Calculated properties

Q: What does GGA-PBEsol give for BaSrTi2O6 in Cm, No. 8?
A: The volume is 12.2 Å³ per atom.

Task: estimate the PW91 result for body-centered cubic Rb.
Answer: volume 90.6 Å³ per atom
Measurements on it find a volume of 88.70 Å³/atom (90 K, diffraction).

Task: estimate the GGA-PBEsol result for Co3Fe in C2/m, No. 12 (+2.4% biaxial strain in the (001) plane).
Answer: volume 10.8 Å³ per atom

Task: estimate the GGA-PBEsol result for Hf4CN3 in I4/mmm, No. 139 (at 12 GPa).
Answer: volume 11.1 Å³ per atom

Task: estimate the GGA-PBEsol result for NaInS2 in R-3m.
Answer: volume 20.7 Å³ per atom
Measurements on NaInS2 (R-3m) find a volume of 20.76 Å³/atom (diffraction).

Q: What does DFT-LDA give for ZrS3 in P21/m, No. 11 (+1% biaxial strain in the (001) plane)?
A: The volume is 19.8 Å³ per atom.

Q: What does MS2 give for RbMgNdHg in F-43m, No. 216 (remark: not the ground state)?
A: The volume is 34.3 Å³ per atom.

Task: estimate the PET-OMat-S (machine-learned potential) result for FeCoTi4O8 in F-43m, No. 216.
Answer: volume 11.2 Å³ per atom

Task: estimate the GGA-PBEsol result for InGaSeTe in Fmmm, No. 69.
Answer: volume 26.6 Å³ per atom

Task: estimate the GGA-PBE result for Rb2LiBiCl6 in P4/mmm, No. 123.
Answer: volume 32.3 Å³ per atom

Q: What does GGA-PBEsol give for NiAgCu2 in P2 (+3% biaxial strain in the (001) plane)?
A: The volume is 12.9 Å³ per atom.

Task: estimate the PET-OMAD-S (machine-learned potential) result for TiTaAl4 in Amm2, No. 38.
Answer: volume 15.6 Å³ per atom

Task: estimate the PET-OMAD-S (machine-learned potential) result for HfZrTi2Si4 in Pm, No. 6 (-1.5% uniaxial strain along [001]).
Answer: volume 15.7 Å³ per atom

Task: estimate the GGA-PBE result for CaGa2Si2O8 in P-3c1, No. 165.
Answer: volume 13.8 Å³ per atom

Task: estimate the PBE+D3(BJ) result for CdZn2S3 in I-4m2, No. 119 (+1% biaxial strain in the (001) plane).
Answer: volume 21.5 Å³ per atom

Q: What does GFN1-xTB (tight binding) give for Sn2PbSi5 in Pm, No. 6?
A: The volume is 26.5 Å³ per atom.

Task: estimate the SevenNet-0+D3(BJ) (machine-learned potential) result for Cd2Zn2S3Se in R3m, No. 160 (+1.5% uniaxial strain along [0001]).
Answer: volume 23.1 Å³ per atom

Task: estimate the GGA-PBE result for Ca2DyCoSb3 in Pnma.
Answer: volume 27.6 Å³ per atom

Task: estimate the GGA-PBEsol result for BaHg3 in Pm-3m.
Answer: volume 29.2 Å³ per atom

Q: What does PET-OMat-S (machine-learned potential) give for La2VRuO6 in P4/mmm, No. 123 (remark: not the ground state)?
A: The volume is 12.5 Å³ per atom.

Q: What does Stillinger-Weber (force field) give for HgCd2SeTe2 in Imm2, No. 44?
A: The volume is 31.8 Å³ per atom.

Task: estimate the PET-OMat-S (machine-learned potential) result for fluorite-type CoSi2 in Fm-3m, No. 225 (-4.5% biaxial strain in the (001) plane).
Answer: volume 12.6 Å³ per atom
In the lab, unstrained CoSi2 (Fm-3m) shows a volume of 12.87 Å³/atom (diffraction).

Q: What does PET-OMAD-S (machine-learned potential) give for MoWO6 in P4mm, No. 99?
A: The volume is 13.9 Å³ per atom.

Q: What does r²SCAN+rVV10 give for Ta8Nb2B5 in C2/m, No. 12?
A: The volume is 14.4 Å³ per atom.